r2SCAN run on VSnSb (space group Fddd, No. 70) finished: cell volume per atom = 20.4 A^3/atom
r2SCAN run on Sc2H4S (space group R-3m, No. 166) finished: cell volume per atom = 9.6 A^3/atom
r2SCAN run on Ca4MgRh (space group C2/c, No. 15) finished: cell volume per atom = 31.4 A^3/atom
r2SCAN run on Y6CP2 (space group P21/c, No. 14) finished: cell volume per atom = 24.0 A^3/atom
r2SCAN+rVV10 run on La6RuIr2Cl3 (space group C2/m, No. 12) finished: cell volume per atom = 27.7 A^3/atom
r2SCAN run on Ce5Sm3N8 (space group R-3m, No. 166) finished: cell volume per atom = 16.2 A^3/atom
r2SCAN run on LaPdAu (space group P-62m, No. 189) finished: cell volume per atom = 22.5 A^3/atom
r2SCAN run on Hf2Zr (space group Cmcm, No. 63) finished: cell volume per atom = 22.7 A^3/atom
r2SCAN run on LiEuO2 (space group Pnma, No. 62) finished: cell volume per atom = 13.1 A^3/atom
r2SCAN run on CaAgP3O9 (space group P-1, No. 2) finished: cell volume per atom = 12.7 A^3/atom
r2SCAN+rVV10 run on Ba3Te2S (space group P-3m1, No. 164) finished: cell volume per atom = 39.3 A^3/atom
r2SCAN+rVV10 run on Ca2SbAt (space group R-3m, No. 166) finished: cell volume per atom = 35.4 A^3/atom
r2SCAN+rVV10 run on C7H6ClN5Zn (space group Cc) finished: cell volume per atom = 11.5 A^3/atom; vs experiment: volume = 11.95 Å³/atom (296 K, diffraction)
r2SCAN+U run on Sr3Fe2MoO9 (space group P-3m1, No. 164) finished: cell volume per atom = 12.3 A^3/atom
r2SCAN run on Y2RhGe3 (space group Pmm2) finished: cell volume per atom = 20.5 A^3/atom
r2SCAN run on CeNpSbN2 (space group I4mm, No. 107) finished: cell volume per atom = 20.0 A^3/atom
r2SCAN+U run on LiMn2Cl6 (space group P1, No. 1) finished: cell volume per atom = 22.1 A^3/atom
r2SCAN+U run on FePO4 (ferric phosphate) (space group P-1, No. 2) finished: cell volume per atom = 13.0 A^3/atom; vs experiment: FePO4 (P3121): volume = 13.94 Å³/atom (diffraction)
r2SCAN run on La3Co3Ag (space group P63/m, No. 176) finished: cell volume per atom = 23.7 A^3/atom
r2SCAN run on KHg3F7 (space group C2/m, No. 12) finished: cell volume per atom = 16.1 A^3/atom
r2SCAN run on LaP2 (lanthanum diphosphide) (space group P21/c, No. 14) finished: cell volume per atom = 23.0 A^3/atom; vs experiment: LaP2 (Cc): volume = 22.77 Å³/atom (diffraction)
r2SCAN run on Y4CuSn8 (space group Pmm2, No. 25) finished: cell volume per atom = 25.3 A^3/atom
r2SCAN run on CuAuGa2Se4 (space group I-4) finished: cell volume per atom = 23.1 A^3/atom
r2SCAN+rVV10 run on NiTi4Te8 (space group C2/m, No. 12) finished: cell volume per atom = 24.5 A^3/atom